formula & symmetry & case & method & result & expt. \\
\hline
GeIrPd & P-62m & - & PBEsol & calculated band gap 0.0 eV & - \\
chalcopyrite CuGaS2 & - & +1.5% biaxial strain in the (001) plane & MS-PBEl & energy relative to the unstrained cell 2.150 meV/atom; mean in-plane stress, positive in tension 1.560 GPa & - \\
HgNSY & R-3m & - & r²SCAN+D3(BJ) & hole mass (harmonic mean over directions) 0.302 m_e & - \\
AlAsGa2N2 & P3m1 & - & PBEsol & elastic constant C33 253.7 GPa; elastic constant C44 32.57 GPa; Poisson's ratio (Hill average) 0.317; Vickers hardness (empirical estimate) 7.507 GPa; longitudinal speed of sound in a polycrystal 5.942 km/s; transverse speed of sound in a polycrystal 3.078 km/s & - \\
NSTa & C2/m & - & BLYP & calculated band gap 1.2 eV & - \\
Cl4SW & P-1 & at 0.5 GPa & HSE06+D3(BJ) & volume 24 Å³/atom & Cl4SW (P-1) at ambient pressure: volume 26.27 Å³/atom (diffraction) \\
ZnCd4S2Te3 & R3m & - & HSE12 & calculated smallest direct gap 1.200 eV & - \\
Br2HfSe2 & C2/m & - & r²SCAN+D3(BJ) & formation energy -1.4 eV/atom & - \\